First-principles data

Formula, Symmetry, Case, Method, Remark, Incompressibility [GPa], experimental value
magnesium copper oxide (MgCu3O4), "Cm, monoclinic", -, SevenNet-0 (machine-learned potential), -, 116, -
KCdCl3, Pm-3m, -, PW91, -, 31, -
Ga2AsSb, "P-4m2, tetragonal", -, PBE, -, 52, -
Mn3Ni3GeP2, "P-6, hexagonal", -, SevenNet-l3i5 (machine-learned potential), -, 169, -
rock salt PbTe, -, -, RPBE, -, 34, bulk modulus 39.8 GPa
Pd2AuAg intermetallic, "C2/m, monoclinic", -, PBE, -, 141, -
hafnium titanium nitride (HfTiN), "Pmn2_1, orthorhombic", -, PET-OMAD-S (machine-learned potential), -, 178, -
NaCaP, P-62m, -, PBEsol, -, 45, -
SnSSe, C2/m, -, PBE+D3(BJ), -, 34, -
HfGeO4, "Cmmm, orthorhombic", -, PBEsol, -, 228, HfGeO4 (I41/a): bulk modulus 242 GPa (high-pressure angle-dispersive powder X-ray diffraction)
cadmium mercury sulfide (CdHgS2), "P-4m2, tetragonal", on the lattice of CdHgSe2, PBE, -, 26, -
barium tin oxide (BaSnO2), "P4mm, tetragonal", -, optB88-vdW, -, 53, -
tantalum platinum silicide (TaPtSi), "F-43m, cubic", -, PBEsol, -, 203, -
zinc blende GaAs, -, -, PBE+D3(BJ), -, 68, bulk modulus 74.8 GPa (zincblende)
Ca2CdZnS4, P4/mmm, -, SevenNet-l3i5 (machine-learned potential), -, 62, -
Cd2HgS2Se, "Imm2, orthorhombic", -, PBE, -, 50, -
h-BN, -, started as P63/mmc, rev-vdW-DF2, -, 139, "bulk modulus 25.6 GPa (hexagonal layered, AA' stacking)"
zinc blende ZnSe, -, -, r2SCAN+D3(BJ), -, 69, "bulk modulus 64.9 GPa (polycrystal, ultrasonic pulse-echo overlap)"
Al4AsP3, "P-43m, cubic", -, PET-OMAD-S (machine-learned potential), -, 79, -
WSiC2, "P3m1, trigonal", -, SevenNet-l3i5 (machine-learned potential), -, 244, -
niobium germanide (NbGe), "Fm-3m, cubic", -, PBEsol, -, 156, -
TaNb3As2Sb2, "Pmm2, orthorhombic", -, PET-OMat-S (machine-learned potential), -, 143, -
gold yttrium telluride (AuYTe2), "P3m1, trigonal", -, PET-OMat-S (machine-learned potential), doubtful: it relaxed to a cell whose proportions differ from the given one's by over 8%, 17, -
HfCo6Ge4Si2, "P-6m2, hexagonal", -, MACE-MPA-0 (machine-learned potential), -, 183, -